Calculated properties

Within RPA@r2SCAN, AlB2-type vanadium diboride in P6/mmm is found to have a formation energy of -0.72 eV/atom. In the lab, it shows a formation enthalpy of -48.7 kcal/mol (298 K).

Within WC, trigonal Cs3Rb3Se5Te in P31m (1 + 1 superlattice) (remark: doubtful: it includes the strain energy of another functional's geometry) is found to have a formation energy of -1.05 eV/atom.

Within PBEsol, cubic Ca3MgN in Pm-3m is found to have a formation energy of -0.48 eV/atom.

hexagonal Al3Hf2Os in P6_3/mmc was studied in r2SCAN+SOC, where its formation energy equals -0.65 eV/atom.

Within LDA, Ti2FeIr in Fm-3m (remark: doubtful: it includes the strain energy of another functional's geometry) is found to have a formation energy of -0.70 eV/atom.

orthorhombic Au2TaWZr4 in Pmma (2 + 2 superlattice) was studied in PBEsol, where its formation energy equals -0.28 eV/atom.

post-perovskite calcium tin oxide was studied in r2SCAN, where its formation energy equals -2.47 eV/atom.

trigonal AgRh2 in P-3m1 was studied in rMS-RPBEl, where its formation energy equals 0.17 eV/atom.

Within PBEsol, tetragonal CdF6K2Zn in P4/mmm (2 + 2 superlattice) is found to have a formation energy of -2.46 eV/atom.

Within PBEsol, monoclinic LiNaS4Ti2 in P2/m (1 + 1 superlattice) is found to have a formation energy of -1.46 eV/atom.

Within PBEsol, CoAlSi in P4/nmm is found to have a formation energy of -0.52 eV/atom.

Within PET-OMat-S (machine-learned potential), C15 Mn2Zr in Fd-3m is found to have a formation energy of -0.24 eV/atom. In experiments on Mn2Zr (P63/mmc), the formation enthalpy is -74.1 kJ/mol (powder, high-temperature direct synthesis calorimetry).

Within PBEsol, orthorhombic ordered InBr0.5Cl0.5 in Pmmn (2 + 2 superlattice) is found to have a formation energy of -0.71 eV/atom.

monoclinic Eu2FHLi2Te2 in P2_1/m (2 + 2 superlattice) was studied in SevenNet-0 (machine-learned potential), where its formation energy equals -1.67 eV/atom.

cubic perovskite SrNbO3 in Pm-3m was studied in r2SCAN, where its formation energy equals -3.09 eV/atom.

Within RPA@r2SCAN, tetragonal CaGeMgN4Si in I-4 (1 + 1 superlattice) is found to have a formation energy of -0.97 eV/atom.

Within r2SCAN+rVV10, L12 MnNi3 in Pm-3m is found to have a formation energy of -0.21 eV/atom.

cubic perovskite sodium niobium oxide was studied in r2SCAN, where its formation energy equals -2.77 eV/atom. In experiments on NaNbO3 (orthorhombic perovskite, Pbcm), the formation enthalpy is -1299 kJ/mol (powder, 298 K, oxide melt solution calorimetry with thermochemical cycle).

orthorhombic CuO2Sr was studied in RPA@r2SCAN, where its formation energy equals -1.90 eV/atom.

A nanosheet of HgSe2Sn was studied in rVV10, where its formation energy equals -0.06 eV/atom.

trigonal ordered Ta0.5Nb0.5S2 in P-3m1 (2 + 2 superlattice) was studied in HSE06+D3(BJ), where its formation energy equals -1.28 eV/atom.

rock salt silver(I) bromide in Fm-3m was studied in WC, where its formation energy equals -0.37 eV/atom. When it is measured, the formation enthalpy is -100.37 kJ/mol (298 K).

Within PBEsol, monoclinic IrRhTi in P2/m (1 + 1 superlattice) is found to have a formation energy of -0.72 eV/atom.

Within BEEF-vdW, tetragonal NiPd2Ta in I4/mmm is found to have a formation energy of -0.36 eV/atom.

Mg4ZnHgAs4 in P3m1 (1 + 1 superlattice) was studied in PBEsol, where its formation energy equals -0.40 eV/atom.

Within PET-OMAD-S (machine-learned potential), monoclinic ordered GaP0.5Sb0.5 in Cm is found to have a formation energy of -0.20 eV/atom.

Within optB88-vdW, tetragonal Co2IrPtZr8 in P422 (1 + 1 superlattice) (remark: doubtful: it includes the strain energy of another functional's geometry) is found to have a formation energy of -0.53 eV/atom.

Within r2SCAN, monoclinic ordered TiSi0.5Ge0.5 in P2_1/c (2 + 2 superlattice) is found to have a formation energy of -0.71 eV/atom.

orthorhombic ordered Ru2Si0.5Ge0.5 in Pmc2_1 (1 + 1 superlattice) was studied in r2SCAN, where its formation energy equals -0.24 eV/atom.

Nb10CuAg in Cmmm (2 + 2 superlattice) was studied in PET-MAD-S 1.6 (machine-learned potential), where its formation energy equals 0.11 eV/atom.

cubic PbSnW6 in Pm-3 (1 + 1 superlattice) was studied in optPBE-vdW, where its formation energy equals 0.64 eV/atom.

monoclinic Na2RhSbSe4 in P2/m (1 + 1 superlattice) was studied in LDA (remark: doubtful: it includes the strain energy of another functional's geometry), where its formation energy equals -0.58 eV/atom.